Formula & Symmetry & System & Method & Result & measured \\
\hline
Cs$_2$LiInCl$_6$ & Fm-3m & - & HSE06 hybrid DFT & theoretical density 3.543 g/cc; nearest-neighbor distance averaged over all atoms 2.777 Å; lattice parameter a 10.40 Å; average of the 6 shortest interatomic distances from the In site 2.535 Å & - \\
Ag$_3$AsSe$_4$ & P-43m & ε$_{biax}$ = -1.6% in the (111) plane & BLYP & atomic volume 29 Å³/atom & - \\
WRuIrRh & Pmmm & using the WRuIrCo cell parameters & DFT (PBEsol) & total EPC strength λ 0.245; mean free path l$_e$ of conduction electrons at 300 K 16.10 nm & - \\
orthorhombic lanthanum orthotantalate & - & ε$_{biax}$ = -1.5% in the (100) plane & r2SCAN meta-GGA & atomic volume 13 Å³/atom & unstrained LaTaO4 (Cmc21): volume 13.63 Å³/atom (diffraction) \\